First-principles data

Calculations on RuAl5 in No. 164 with PET-OMat-S (machine-learned potential) yield a lowest Γ-point phonon frequency excluding acoustic modes (imaginary reported as negative) of 60.76 cm-1. With vdW-DF-cx, we obtain for SrLaAg2Sn2 in P-3m1 a lowest Γ-point phonon frequency excluding acoustic modes (imaginary reported as negative) of -34.36 cm-1. With DFT-LDA, we obtain for zinc-blende cupric oxide (-2.4% uniaxial strain along [110]) a lowest Γ-point phonon frequency excluding acoustic modes (imaginary reported as negative) of 377.5 cm-1. Calculations on TlMgAlCl6 in No. 149 with vdW-DF2 yield a lowest Γ-point phonon frequency excluding acoustic modes (imaginary reported as negative) of 45.15 cm-1. Calculations on PbS2 in R-3m with r2SCAN+D3(BJ) (remark: doubtful: it relaxed to a cell whose proportions differ from the given one's by over 8%) yield a lowest Γ-point phonon frequency excluding acoustic modes (imaginary reported as negative) of 19.65 cm-1. With DFT-LDA, we obtain for TiBiSe2 in No. 187 a lowest Γ-point phonon frequency excluding acoustic modes (imaginary reported as negative) of 37.61 cm-1. Calculations on sulfur in No. 67 (at 2 GPa) with PET-OMat-S+D3(BJ) (machine-learned potential) (remark: doubtful: it relaxed to a cell whose proportions differ from the given one's by over 8%) yield a lowest Γ-point phonon frequency excluding acoustic modes (imaginary reported as negative) of 130.7 cm-1. Calculations on Sr3Ca3CoCu2Al3 in Cm (at 1 GPa) with PET-OMat-S (machine-learned potential) yield a lowest Γ-point phonon frequency excluding acoustic modes (imaginary reported as negative) of 70.57 cm-1. With MACE-MPA-0 (machine-learned potential), we obtain for Sc2CuGa3 in No. 156 a lowest Γ-point phonon frequency excluding acoustic modes (imaginary reported as negative) of 111.7 cm-1. With r²SCAN, we obtain for Tl2TeCl2Br4 in No. 87 a lowest Γ-point phonon frequency excluding acoustic modes (imaginary reported as negative) of -26.97 cm-1. Calculations on PdCo8 in I4/mmm (+3% biaxial strain in the (001) plane) with GGA-PBEsol yield a lowest Γ-point phonon frequency excluding acoustic modes (imaginary reported as negative) of 128.2 cm-1. With PET-OMat-S (machine-learned potential), we obtain for Pb2MgS3 in No. 164 a lowest Γ-point phonon frequency excluding acoustic modes (imaginary reported as negative) of 51.72 cm-1. Calculations on strontium orthogermanate in No. 14 with GGA-PBEsol yield a lowest Γ-point phonon frequency excluding acoustic modes (imaginary reported as negative) of 64.43 cm-1, a mean electronic dielectric constant ε_∞ of 3.505 and a long-wavelength refractive index n_∞ averaged over polarisation directions of 1.872. With HSE, we obtain for HfZrV2Ge2 in No. 107 (on the lattice of HfZrNb2Ge2) a lowest Γ-point phonon frequency excluding acoustic modes (imaginary reported as negative) of 98.84 cm-1. With GGA-PBEsol, we obtain for palladium selenate in No. 15 (+3.6% uniaxial strain along [100]) a lowest Γ-point phonon frequency excluding acoustic modes (imaginary reported as negative) of 95.10 cm-1, a mean electronic dielectric constant ε_∞ of 4.779 and a long-wavelength refractive index n_∞ averaged over polarisation directions of 2.186. With PET-OMAD-S (machine-learned potential), we obtain for Cd2Zn2STe2Se in No. 6 a lowest Γ-point phonon frequency excluding acoustic modes (imaginary reported as negative) of 30.78 cm-1. Calculations on ZnZrF6 in R-3 with r²SCAN yield a lowest Γ-point phonon frequency excluding acoustic modes (imaginary reported as negative) of 81.44 cm-1, a mean electronic dielectric constant ε_∞ of 2.220, a long-wavelength refractive index n_∞ averaged over polarisation directions of 1.490 and a birefringence (n_e − n_o) of 0.008. With r²SCAN, we obtain for HfZr3Pd2 in No. 99 (at 8 GPa) a lowest Γ-point phonon frequency excluding acoustic modes (imaginary reported as negative) of 75.39 cm-1. As measured, unstrained CaMgPO4F (isokite, C2/c) has a refractive index of 1.594 (at 589 nm, monoclinic). With GGA-PBEsol, we obtain for CaMgPO4F in No. 15 (+3.38% shear strain between [100] and [010]) a lowest Γ-point phonon frequency excluding acoustic modes (imaginary reported as negative) of 72.53 cm-1, a mean electronic dielectric constant ε_∞ of 2.786 and a long-wavelength refractive index n_∞ averaged over polarisation directions of 1.669. Calculations on Hg2Zn3STe4 in No. 160 (on the lattice of Cd2Zn3STe4) with GGA-PBEsol (remark: doubtful: differences from other cells or methods may come from unequal k-meshes, smearings or other settings) yield a lowest Γ-point phonon frequency excluding acoustic modes (imaginary reported as negative) of 17.84 cm-1. With GGA-PBEsol, we obtain for Sc3InN4 in Pm-3m (at 6 GPa) a lowest Γ-point phonon frequency excluding acoustic modes (imaginary reported as negative) of 160.9 cm-1, an average lattice thermal conductivity at room temperature of 23.48 W/(m K) and an average lattice thermal conductivity of the isotopically pure crystal at room temperature of 23.51 W/(m K). With GGA-PBEsol, we obtain for MgAl2GeN4 in No. 121 a lowest Γ-point phonon frequency excluding acoustic modes (imaginary reported as negative) of 279.6 cm-1, an average lattice thermal conductivity at room temperature of 82.17 W/(m K), a lattice thermal conductivity perpendicular to the c axis at room temperature of 83.09 W/(m K), a c-axis component of the lattice thermal conductivity tensor at room temperature of 80.33 W/(m K) and an average lattice thermal conductivity of the isotopically pure crystal at room temperature of 92.73 W/(m K). With GFN1-xTB (tight binding), we obtain for 2H-niobium disulfide (remark: doubtful: it relaxed to a cell whose proportions differ from the given one's by over 8%) a lowest Γ-point phonon frequency excluding acoustic modes (imaginary reported as negative) of -37.16 cm-1. Calculations on CaYZn in No. 107 with SevenNet-l3i5 (machine-learned potential) yield a lowest Γ-point phonon frequency excluding acoustic modes (imaginary reported as negative) of 96.34 cm-1. In the lab, unstrained LuTaO4 (M'-type fergusonite, P2/a, P2/c) shows an electronic permittivity of 4.18 (ceramic, 300 K, infrared reflectivity fit). Calculations on M-type LuTaO4 in C2/c (-0.8% biaxial strain in the (001) plane) with GGA-PBEsol yield a lowest Γ-point phonon frequency excluding acoustic modes (imaginary reported as negative) of 107.2 cm-1, a mean electronic dielectric constant ε_∞ of 4.847 and a long-wavelength refractive index n_∞ averaged over polarisation directions of 2.201. In experiments on KNbO3 (Amm2), the electronic permittivity is 4.69 and the refractive index is 2.3. In experiments on KNbO3 (orthorhombic, Amm2), the size of the birefringence is 0.1789 (single crystal, at 532 nm). With r2SCAN+D3(BJ)-ATM, we obtain for rhombohedral potassium niobate a lowest Γ-point phonon frequency excluding acoustic modes (imaginary reported as negative) of 187.6 cm-1, a mean electronic dielectric constant ε_∞ of 4.931, a long-wavelength refractive index n_∞ averaged over polarisation directions of 2.221 and a birefringence (n_e − n_o) of -0.091. With r2SCAN+rVV10, we obtain for Zn3Al in I4/mmm a lowest Γ-point phonon frequency excluding acoustic modes (imaginary reported as negative) of 120.5 cm-1. Calculations on CsBiSTe in No. 160 with r²SCAN yield a lowest Γ-point phonon frequency excluding acoustic modes (imaginary reported as negative) of 38.05 cm-1. With r²SCAN, we obtain for ScCu2InO4 in No. 164 a lowest Γ-point phonon frequency excluding acoustic modes (imaginary reported as negative) of 44.65 cm-1 and an average lattice thermal conductivity at room temperature of 22.05 W/(m K). With Stillinger-Weber (force field), we obtain for Cd4HgS4Te in No. 44 (+2% biaxial strain in the (001) plane, other dimensions held) a lowest Γ-point phonon frequency excluding acoustic modes (imaginary reported as negative) of 49.93 cm-1. Calculations on Cd3S2Se in Immm (at 1 GPa) with CHGNet 0.3.0 (machine-learned potential) yield a lowest Γ-point phonon frequency excluding acoustic modes (imaginary reported as negative) of -54.91 cm-1. With r2SCAN+D3(BJ), we obtain for tantalum pentoxide in No. 59 a lowest Γ-point phonon frequency excluding acoustic modes (imaginary reported as negative) of -29.11 cm-1.